## tetragonal PdPtSi [I$\bar{4}$m2, tetragonal]
GGA-PBEsol results
a-axis lattice constant: 4.023 Å
c-axis length: 5.619 Å

## monoclinic AlGa$_{5}$In$_{2}$N$_{8}$ [Pm, monoclinic]
GGA-PBE results
a-axis lattice constant: 5.698 Å
b: 3.290 Å
c-axis length: 10.79 Å

## cubic AlOs$_{2}$Ta [Fm$\bar{3}$m, cubic], Ga$_{Al}$, 1 in every 8 substituted
GGA-PBEsol results
a-axis lattice constant: 6.173 Å
doped-site bond distance d$_{avg}$, averaged over the 8 nearest neighbours: 2.685 Å
atomic volume change ΔΩ/Ω$_{0}$: 0.072 %

## monoclinic Al$_{2}$InN$_{3}$ [Cm, monoclinic]
GGA-PBE results
a-axis lattice constant: 12.08 Å
b: 3.255 Å
c-axis length: 7.723 Å
theoretical density: 4.768 g/cc
mean nearest-neighbor separation: 1.944 Å
conventional-cell β: 104.7 °

## trigonal SnHfO$_{4}$ [P$\bar{3}$m1, trigonal]
PBE+D3(BJ) results
a-axis lattice constant: 3.224 Å
c-axis length: 9.195 Å

## monoclinic Al$_{2}$Ga$_{3}$InN$_{6}$ [Cm, monoclinic], Ge$_{Ga}$ (site 3 of 3), 16.7% Ge doping
GGA-PBE results
a-axis lattice constant: 12.06 Å
b: 3.247 Å
c-axis length: 7.743 Å
doped-site bond distance d$_{avg}$, averaged over the 4 nearest neighbours: 1.941 Å
atomic volume change ΔΩ/Ω$_{0}$: 1.263 %

## monoclinic AlIn$_{4}$P$_{3}$As$_{2}$ [Cm, monoclinic], Si$_{P}$ (next to 4 In), 1 in every 9 substituted
GGA-PBEsol results
a-axis lattice constant: 7.197 Å
b: 4.160 Å
c-axis length: 17.20 Å
doped-site bond distance d$_{avg}$, averaged over the 4 nearest neighbours: 2.540 Å
atomic volume change ΔΩ/Ω$_{0}$: 0.383 %

## cubic Al$_{2}$RhLi [Fm$\bar{3}$m, cubic]
GGA-PBEsol results
a-axis lattice constant: 5.980 Å
theoretical density: 5.087 g/cc
mean nearest-neighbor separation: 2.590 Å
smallest interatomic separation: 2.590 Å
measured: a = 5.977 Å (diffraction)

## PdAu [R-3m], Pt substituting for Au, under +0.8% of biaxial strain in the (0001) plane ({111} on the underlying cubic axes), 1 in 16
GGA-PBEsol results
a-axis lattice constant: 2.840 Å
c-axis length: 13.58 Å
doped-site bond distance d$_{avg}$, averaged over the 12 nearest neighbours: 2.802 Å
atomic volume change ΔΩ/Ω$_{0}$: -0.196 %

## Ni4GeSi3 [Pm]
GGA-PBEsol results
a-axis lattice constant: 5.175 Å
b: 3.362 Å
c-axis length: 5.579 Å
theoretical density: 6.700 g/cc
mean nearest-neighbor separation: 2.278 Å
conventional-cell β: 90.07 °

## hexagonal In$_{2}$SrSbP [P6$_{3}$mc, hexagonal]
GGA-PBE results
a-axis lattice constant: 4.386 Å
c-axis length: 18.61 Å
theoretical density: 5.032 g/cc
mean nearest-neighbor separation: 2.863 Å
smallest interatomic separation: 2.764 Å

## BiRuAl2O6 [R3]
GGA-PBEsol results
a-axis lattice constant: 5.193 Å
c-axis length: 13.41 Å